Q: What does GGA-PBEsol give for orthorhombic Ag3Sb (space group Pmmn) (under +1% of biaxial strain in the (010) plane)?
A: The density of states within about 0.4 eV of the Fermi level is 0.268 states/eV per atom.

Q: What does LDA give for cubic InLi (space group Pm-3m)?
A: The density of states within about 0.4 eV of the Fermi level is 0.288 states/eV per atom.

Q: What does GGA-PBEsol give for the F_{N} defect in rhombohedral CNTi2 (space group R-3m) (1 in 7)?
A: The density of states within about 0.4 eV of the Fermi level is 0.327 states/eV per atom.

Q: What does LDA give for the Mo_{Fe} defect (site 3 of 3) in hexagonal Fe7Ru (space group P-6m2) (1 in 21) (remark: doubtful)?
A: The density of states within about 0.4 eV of the Fermi level is 1.250 states/eV per atom.

Task: estimate the r²SCAN result for rhombohedral CoFeSi4 (space group R-3m).
Answer: density of states within about 0.4 eV of the Fermi level 0.549 states/eV per atom

Task: estimate the r2SCAN+SOC result for the neutral Vac_{Si} defect (next to 5 Si, 3 Ta and 2 W) in orthorhombic Si4TaW (space group Cmmm) (36-atom cell).
Answer: density of states within about 0.4 eV of the Fermi level 0.312 states/eV per atom

Q: What does r²SCAN give for C15 Ir2Sc?
A: The density of states within about 0.4 eV of the Fermi level is 0.725 states/eV per atom.

Q: What does vdW-DF2 give for rhombohedral C3Ge2Si5 (space group R3m)?
A: The density of states within about 0.4 eV of the Fermi level is 0.237 states/eV per atom.

Task: estimate the GGA-PBE result for pyrite-type palladium diselenide.
Answer: density of states within about 0.4 eV of the Fermi level 0.566 states/eV per atom

Q: What does r²SCAN give for rhombohedral AlIr (space group R-3m)?
A: The density of states within about 0.4 eV of the Fermi level is 0.490 states/eV per atom.

Task: estimate the r²SCAN result for a sheet of TaS2.
Answer: density of states within about 0.4 eV of the Fermi level 0.448 states/eV per atom

Q: What does r²SCAN give for monoclinic Ge4Ni2PdPt (space group Pm)?
A: The density of states within about 0.4 eV of the Fermi level is 0.333 states/eV per atom.

Task: estimate the optB86b-vdW result for the In_{Si} defect in a sheet of silicon ditelluride (25% In).
Answer: density of states within about 0.4 eV of the Fermi level 0.462 states/eV per atom

Task: estimate the AM05 result for a neutral Sn vacancy in GeSiCSn (space group P3m1) (36-atom cell).
Answer: density of states within about 0.4 eV of the Fermi level 0.199 states/eV per atom

Task: estimate the LDA result for the Bi_{Te} defect in 1T-titanium ditelluride (space group P-3m1) (under -1.6% of biaxial strain in the (0001) plane, 25% Bi).
Answer: density of states within about 0.4 eV of the Fermi level 0.573 states/eV per atom

Q: What does AM05 give for the neutral Vac_{P} defect (site 2 of 3) in monoclinic ordered NbAs0.25P0.75 (space group Cm) (24-atom cell)?
A: The density of states within about 0.4 eV of the Fermi level is 0.446 states/eV per atom.

Q: What does GGA-PBE give for the neutral Vac_{S} defect in hexagonal dihafnium sulfide (space group P6_3/mmc) (24-atom cell)?
A: The density of states within about 0.4 eV of the Fermi level is 0.482 states/eV per atom.

Task: estimate the GGA-PBEsol result for trigonal NiPtSi (space group P31m).
Answer: density of states within about 0.4 eV of the Fermi level 0.288 states/eV per atom

Q: What does GGA-PBE give for the neutral Ga_{i} defect in MAX-phase niobium gallium carbide (32-atom cell)?
A: The density of states within about 0.4 eV of the Fermi level is 0.394 states/eV per atom.

Task: estimate the revTPSS result for the Ni_{Ir} defect in cubic Al3Ir (space group Pm-3m) (1 in 8).
Answer: density of states within about 0.4 eV of the Fermi level 0.294 states/eV per atom

Task: estimate the revPBE result for a sheet of MoS8Ta3.
Answer: density of states within about 0.4 eV of the Fermi level 0.515 states/eV per atom

Task: estimate the LAK result for cubic perovskite O3SrTa (space group Pm-3m) (remark: doubtful).
Answer: density of states within about 0.4 eV of the Fermi level 0.253 states/eV per atom

Q: What does GGA-PBEsol give for B1 zirconium monocarbide?
A: The density of states within about 0.4 eV of the Fermi level is 0.159 states/eV per atom, the shear modulus (Hill average) is 170.8 GPa, the Young's modulus (Hill average) is 413.4 GPa, the elastic constant C11 is 497.6 GPa, the elastic constant C12 is 107.4 GPa and the elastic constant C44 is 156.4 GPa.
As measured, it has a shear modulus of 166 GPa (isotropic average), a Young's modulus of 402 GPa (before irradiation), a C11 of 470 GPa (roughly, at room temperature, from phonon dispersion curves), a C12 of 100 GPa (roughly, at room temperature, from phonon dispersion curves) and a C44 of 160 GPa (roughly, at room temperature, from phonon dispersion curves).

Task: estimate the rev-vdW-DF2 result for the neutral Vac_{S} defect (site 3 of 3) in trigonal ordered SnS1.5Te0.5 (space group P3m1) (24-atom cell).
Answer: density of states within about 0.4 eV of the Fermi level 0.274 states/eV per atom

Q: What does PW91 give for hexagonal C2N3Nb2W3 (space group P-6m2)?
A: The density of states within about 0.4 eV of the Fermi level is 0.297 states/eV per atom.

Q: What does vdW-DF-cx give for monoclinic S2TaTe2Zr (space group P2/m)?
A: The density of states within about 0.4 eV of the Fermi level is 0.473 states/eV per atom and the energy of mixing from TaZrS4 and TaZrTe4 in the P2/m structure is 15.55 meV/atom.

Q: What does vdW-DF-cx give for Mn2Co3Ni3 (space group P-4m2)?
A: The density of states within about 0.4 eV of the Fermi level is 1.421 states/eV per atom, the spin polarisation near the Fermi level is 34.67 % and the largest spin moment on one atom is 2.534 μB.

Q: What does rSCAN give for rock-salt yttrium antimonide?
A: The density of states within about 0.4 eV of the Fermi level is 0.116 states/eV per atom.

Task: estimate the GGA-PBE result for the neutral Vac_{Mn} defect in Cu3Au-type MnNi3 (32-atom cell).
Answer: density of states within about 0.4 eV of the Fermi level 1.154 states/eV per atom, spin polarisation near the Fermi level -6.29 %, net spin moment of the cell 35.19 μB and largest spin moment on one atom 3.301 μB

Task: estimate the SCAN result for the Sr_{Ca} defect in hexagonal CaIn2 (space group P6_3/mmc) (1 in 12).
Answer: density of states within about 0.4 eV of the Fermi level 0.165 states/eV per atom

Q: What does GGA-PBE give for the Li_{Fe} defect in a sheet of ferrous sulfide (12.5% Li)?
A: The density of states within about 0.4 eV of the Fermi level is 0.578 states/eV per atom.

Q: What does GGA-PBE give for trigonal N3RuTiZr (space group P3m1)?
A: The density of states within about 0.4 eV of the Fermi level is 0.381 states/eV per atom.